Compound	Symmetry	Case	Theory	Remark	Result	experimental value
ZnCdTe2	P-4m2	-	bond-order (force field)	-	maximum zone-centre vibrational frequency of the computational cell 236.5 1/cm; energy relative to the composition-weighted average of ZnTe and CdTe in their F-43m forms 5.563 meV per atom	-
trigonal GeC	P3m1	N_C (site 4 of 5), 1 in every 20 substituted	DFT-PBEsol	doubtful	substitution energy 0.12 eV	-
tetragonal SnZnCo2 (1 1 0)	P4/mmm	6.4 Å thick film	DFT-PBEsol	-	mean distance to the closest neighbouring atom 2.489 Å; separation of the film's two opposite outermost atomic planes 4.831 Å; shortest nearest-neighbor distance 2.408 Å	-
monoclinic Bi5SbTe9	Cm	two-dimensional (2D) nanosheet, layer count 2	PBE+D3(BJ)	-	E_vac − E_CBM 4.37 eV	-
monoclinic AlGa3InP4As	Cm	-	DFT (LDA)	doubtful: it includes the strain energy of another functional's geometry	formation energy per atom -0.37 eV atom⁻¹	-
hexagonal Pt6GeSi2	P-6	-	DFT-r2SCAN	-	density of states N(E) averaged over approximately E_F ± 0.4 eV 0.211 states/eV per atom	-
Te-I (0001)	-	15.9 Å thick film	DFT-PBE	-	work function Φ 4.44 eV	Te (hexagonal, P3121): work function 4.95 eV
tetragonal CdCoAs (1 0 0)	P4/nmm	6.0 Å thick film	DFT-PBE	-	density of states N(E) averaged over approximately E_F ± 0.2 eV 0.826 states/eV per atom; max. atomic spin moment m_s 0.000 μ_B	-
monoclinic PbGe3TeSe3	Cm	-	DFT-PBE	doubtful: the cell and its end members may not have kept one structure	energy relative to the composition-weighted average of Ge4TeSe3 and Pb4TeSe3 in their R3m forms 35.86 meV per atom	-
WMoSi4	-	(100) film, about 8 Å thick ({001} on the underlying tetragonal axes), with Ge for the outermost Si	DFT-PBE	-	density of states N(E) averaged over approximately E_F ± 0.2 eV 0.583 states/eV per atom	-
B2 ThAs	-	-	r2SCAN+D4	-	V/N 24.1 Å³/atom	ThAs (Fm-3m): volume 26.62 Å³/atom (diffraction)
orthorhombic Zn5CdO6	Pmm2	Cu_Zn (site 1 of 3), 1 in every 10 substituted	DFT-PBE	-	lattice parameter along the a axis 3.338 Å; b lattice parameter 10.15 Å; c 4.611 Å; mean distance between the dopant and its 4 nearest neighbours 2.000 Å; relative change in mean atomic volume -0.401 %	-
B4 MgO	-	-	DFT-PBEsol	-	V/N 11.8 Å³/atom	MgO (Fm-3m): volume 9.34 Å³/atom (diffraction)
WZrSi2	-	(010) film, about 10 Å thick (on the ordered crystal's own axes), with Hf for the outermost Zr	DFT-PBE	-	density of states N(E) averaged over approximately E_F ± 0.2 eV 0.683 states/eV per atom	-
rhombohedral AlLiPI (11-20)	R3m	6.3 Å thick film	WC	doubtful: the cells may differ in a second way, such as a distortion that only some of them made, so their differences needn't come from the stated change	IP 4.86 eV	-
AlN	-	-	vdW-DF-cx	doubtful: it includes the strain energy of another functional's geometry	formation energy per atom -1.68 eV atom⁻¹	formation enthalpy -76.1 kcal/mol (298 K, dissociation pressure)
FeB-type TiSi (1 0 0)	-	6.5 Å thick film	DFT-PBEsol	doubtful: it includes the strain energy of another functional's geometry	surface formation energy 2.51 J/m^2	-
monoclinic SnHfSe2Te2	P2/m	-	DFT-PBE	-	density of states N(E) averaged over approximately E_F ± 0.2 eV 0.410 states/eV per atom	-
TaNbN2	Amm2	neutral Ta vacancy, under +3% of biaxial strain in the (11-20) plane, 32-atom cell, from the pure elements	DFT-r2SCAN	-	formation energy E_f 2.37 eV	-
B2 YRh	Pm-3m	-	rev-vdW-DF2	doubtful: it includes the strain energy of another functional's geometry	formation energy per atom -0.88 eV atom⁻¹	formation enthalpy -152 kJ/mol (298 K, high temperature calorimetry)
cubic CuPt7	Fm-3m	N_i⁰, 32-atom supercell, Pt-rich conditions	DFT-PBE	-	formation energy E_f 2.53 eV	-
tetragonal Bi4HfSrSb2	P-4m2	-	DFT-PBEsol	-	density of states N(E) averaged over approximately E_F ± 0.4 eV 0.601 states/eV per atom	-
tetragonal MnMgTe2	P-4m2	Ca_Mg, 1 in every 8 substituted	MACE-MPA-0 (machine-learned potential)	-	substitution energy -0.78 eV	-
tetragonal HfZrCN	P4/mmm	V_N⁰, 32-atom supercell	DFT-PBEsol	-	average outward displacement of the defect's nearest neighbors 0.085 Å; maximum atomic displacement in the host lattice 0.108 Å	-
Cd4Zn2S5Se	P1	neutral H interstitial, 24-atom cell, from the pure elements	DFT-PBE	-	formation energy E_f 1.83 eV	-
monoclinic CuCo (1 0 0)	C2/m	8.1 Å thick film	DFT-PBEsol	-	total magnetic moment per atom 0.81 μB/atom	-
TeSe	C2	-	PET-OMAD-S+D3(BJ) (machine-learned potential)	-	maximum zone-centre vibrational frequency of the computational cell 187.5 1/cm	-
tetragonal MnRuLa2Si2	P-4m2	-	DFT-PBE	-	density of states N(E) averaged over approximately E_F ± 0.4 eV 0.768 states/eV per atom; spin polarization around the Fermi energy -37.97 %; max. atomic spin moment m_s 2.405 μ_B	-
triclinic Ge2BiSb3Te8	P1	V_Te⁰ (site 1 of 8), 28-atom supercell	DFT-r2SCAN	-	calculated HOMO-LUMO gap 0.000 eV	-
B2CTe	-	Sb_Te in a sheet, with 11.1% antimony	DFT-PBEsol	doubtful	density of states N(E) averaged over approximately E_F ± 0.4 eV 0.221 states/eV per atom	-
monoclinic AuPt2	C2/c	-	DFT-r2SCAN	-	formation energy per atom 0.07 eV atom⁻¹	-
rhombohedral Al4P3As (11-20)	R3m	9.8 Å thick film	PBE+D3	-	IP 5.72 eV	-